Computed values

| Compound | Space group | Case | expt. | Method | Cell volume per atom [Å³/atom] |
|---|---|---|---|---|---|
| Nb₃O₈Tl | Cmm2 | - | - | r2SCAN | 13.4 |
| Al₂Pd₆Y₃ | Im-3m | - | - | r2SCAN | 19.1 |
| CaCs₂F₆Hg | Fm-3m | - | - | r2SCAN+rVV10 | 18.5 |
| O₄₈Sn₁₆TeTi₇ | Cmmm | - | - | HSEsol | 11.4 |
| Ni₃Pt₅ | P-1 | - | - | r2SCAN | 13.9 |
| As₃₂Cd₈Mg₈Sn₁₅Tc | P-4 | - | - | r2SCAN+rVV10 | 27.4 |
| LaBiO2S | I4mm | - | - | r2SCAN+rVV10 | 18.4 |
| N₅Ti₂W₃ | Amm2 | - | - | r2SCAN | 9.9 |
| UAl3 | Pm-3m | no spin | UAl3 (Pm-3m): volume = 19.23 Å³/atom (diffraction) | r2SCAN | 18.8 |
| LaNbO₆SrZn | P2₁ | - | - | HSE06 | 12.8 |
| MgS₂Tl₂ | Ibam | - | - | r2SCAN+rVV10 | 26.7 |
| As₂InW₁₇ | I-4m2 | - | - | r2SCAN | 16.9 |
| B₈Ba₂₃HgO₂₄Sb₈ | P3m1 | - | - | HSEsol | 24.5 |
| GaTe₂Y₃ | C2/m | - | - | PBEsol | 27.2 |
| Ag₃₃Sr₂₀ | C2/m | - | - | r2SCAN+rVV10 | 26.8 |
| GeNi₆W | P4/mmm | - | - | r2SCAN | 11.4 |
| Fe₃Ir₅ | Cmmm | - | - | r2SCAN | 13.6 |
| AlAs₂In | Pna2₁ | - | - | HSE06 | 25.5 |
| HgO₅₆P₁₆Si₇ | P-3 | - | - | r2SCAN | 11.7 |
| F₉In₄Ta | P-43m | - | - | r2SCAN+rVV10 | 19.0 |
| CsN₃₆Si₁₈Ti₂W₇ | P-6m2 | - | - | r2SCAN | 13.3 |
| CaNa₂O₇P₂ | P-1 | - | volume = 12.85 Å³/atom (293 K, diffraction) | r2SCAN | 13.1 |
| AlB₂Li₂ | Cmmm | - | - | r2SCAN | 11.7 |
| O₁₆Ti₃V₅ | Cm | - | - | r2SCAN+U | 10.9 |
| CoH₃Zr | Cmcm | - | - | r2SCAN | 8.0 |
| In₇Ir₈K₁₅O₃₀ | C2/m | - | - | r2SCAN | 13.6 |
| Hf16Ta2CdGa4C12Bi4 | P-3m1 | - | - | r2SCAN+rVV10 | 16.3 |
| BeCa₁₆La₇O₄₈Sb₈ | P1 | - | - | r2SCANh | 13.8 |
| Co₂LiScSn₂ | P-3m1 | - | - | r2SCAN | 17.4 |
| Mg₃Se₅Sr₂ | P2/m | - | - | r2SCAN+rVV10 | 27.9 |
| Co2AlSi3 | Pn-3m | - | - | r2SCAN | 13.0 |
| Cs₂La₂O₁₀Ti₃ | C2/c | - | - | r2SCAN+U+rVV10 | 14.3 |